Simulation summary

Compound & Symmetry & Case & Method & Remark & Result & experiment \\
\hline
A15 AuZr3 & Pm-3n, cubic & - & PBE0 & - & cell length a 5.503 Å & a = 5.482 Å (A15) \\
Ba2ZnWO6 & Fm-3m & - & LDA & - & calculated minimum direct band gap 3.18 eV & - \\
TbScO3 & Pnma & - & PBE & - & average volume per atom 12.6 Å³ per atom & volume = 12.39 Å³/atom (diffraction) \\
UB4 & P4/mbm, tetragonal & - & RPBE & - & local spin moment on U 1.13 μB & - \\
orthorhombic CrAg2O4 & - & - & HSE06 & - & calculated VBM–CBM gap 2.93 eV & band gap = 1.75 eV (powder) \\
alpha-Fe2O3 & R-3c, rhombohedral & - & AM05 & - & bulk modulus 169 GPa & bulk modulus = 207 GPa (corundum type (alpha), single crystal, single-crystal XRD compression) \\
Cr2GeC MAX phase & - & - & PBE & - & local spin moment on Cr 0.74 μB & - \\
Ba6Al4B14O33 & P-1, triclinic & - & r2SCAN+D3 & - & average volume per atom 12.4 Å³ per atom & volume = 12.44 Å³/atom (290 K, diffraction) \\
yellow-phase PbCsI3 & - & on the r2SCAN+rVV10 structure & HSE06 with spin-orbit coupling & - & calculated VBM–CBM gap 2.49 eV & - \\
Pb4B2O10S & P21/c, monoclinic & - & revTPSS & - & calculated VBM–CBM gap 3.13 eV & band gap = 4.03 eV (monoclinic) \\
FeB-type HfSi & - & - & HSE06 & - & cell length a 6.885 Å; lattice constant b 3.741 Å; cell parameter along the c axis 5.235 Å & a = 6.889, b = 3.772, c = 5.223 Å (diffraction, on the paper's own axes) \\
Gd2O3 & Ia-3, cubic & - & B3LYP & - & E_f -3.78 eV per atom & formation enthalpy = -3.7869 eV/atom (cubic, 298 K) \\
Sr2SnSe5 & P21212 & on the r2SCAN+rVV10 structure & G0W0 from HSE06 & - & calculated minimum direct band gap 2.26 eV & - \\
spinel Cr2HgSe4 & - & - & revPBE & - & sound velocity, longitudinal 3.80 km s⁻¹; S-wave velocity V_S 1.95 km s⁻¹; Debye characteristic temperature 225 K & Debye temperature = 540 K (spinel, high temperature range) \\
K2MgC2O6 & R-3m, rhombohedral & - & r2SCAN+D4 & - & cell length a 5.144 Å; cell parameter along the c axis 17.063 Å & a = 5.154, c = 17.288 Å (single crystal, synchrotron single-crystal XRD) \\
KB6 & Pm-3m, cubic & - & revPBE+D3 & - & E_f -0.02 eV per atom & - \\
LiSrBO3 & P21/c & - & optB88-vdW & - & E_f -2.90 eV per atom & - \\
Zr5Ge3 & P63/mcm, hexagonal & - & PET-OMat (a learned potential that was trained on PBE), at its own relaxed structure and not DFT's & - & E_f -0.81 eV per atom & - \\
LiMnPO4 & Pnma & - & B3LYP & in its own antiferromagnetic order & total magnetic moment per atom 0.00 Bohr magnetons per atom & - \\
MnBaO3 & P63mc, hexagonal & - & AM05 & in its own antiferromagnetic order & total magnetic moment per atom 0.00 Bohr magnetons per atom & - \\
α-KHF2 & I4/mcm, tetragonal & - & LAK & - & E_f -2.48 eV per atom & formation enthalpy = -928.4 kJ/mol (298 K) \\
hcp Co & P63/mmc, hexagonal & - & LDA & - & elastic modulus C33 516 GPa; elastic modulus C44 120 GPa; elastic modulus C66 126 GPa & C33 = 358.1 GPa (hcp, single crystal, 298 K, adiabatic), C44 = 75.5 GPa (single crystal, 300 K), C66 = 71 GPa (hcp, 298 K) \\
B2 GaRu & - & - & RPBE & - & total magnetic moment per atom 0.00 Bohr magnetons per atom & - \\
Ag2Y & I4/mmm, tetragonal & - & revTPSS & - & cell length a 3.671 Å; cell parameter along the c axis 9.212 Å & a = 3.701, c = 9.201 Å (MoSi2 type) \\
Cu12Sb4S13 & I-43m & - & PBE & - & average volume per atom 19.4 Å³ per atom & volume = 19.00 Å³/atom (295 K, diffraction) \\
HgGdCsSe3 & Cmcm, orthorhombic & - & HSEsol & in its own antiferromagnetic order & total magnetic moment per atom 0.00 Bohr magnetons per atom & - \\
huntite-type GdFe3B4O12 & - & - & vdW-DF2 & in its own antiferromagnetic order & total magnetic moment per atom 0.00 Bohr magnetons per atom & - \\
Hf2InC MAX phase & P63/mmc & - & r2SCAN & - & atomization energy per atom 6.50 eV per atom & - \\
GaPd2 & Pnma, orthorhombic & - & r2SCAN & - & E_f -0.64 eV per atom & formation enthalpy = -193.2 kJ/mol (powder, direct synthesis calorimetry) \\
Sm2Mn3Sb4S12 & C2/m & on the r2SCAN structure & HSE06 & 4f levels left out & calculated minimum direct band gap 2.03 eV & optical gap = 1.5 eV \\
CrSi & P213 & - & B3LYP & - & cell length a 4.703 Å & a = 4.629 Å (B20 (FeSi type), X-ray diffraction) \\
ZnY2BaO5 & Pnma, orthorhombic & - & PBE+D3 & - & static relative permittivity 21.2 & static permittivity = 15.4 (ceramic, microwave frequency) \\